calcite-type AlBO3 in R-3c by r2SCAN meta-GGA => volume 7.9 Å³/atom [lab value: volume = 7.91 Å³/atom (diffraction)]
Al3B4LuO12 in R32 by r2SCAN meta-GGA => volume 8.9 Å³/atom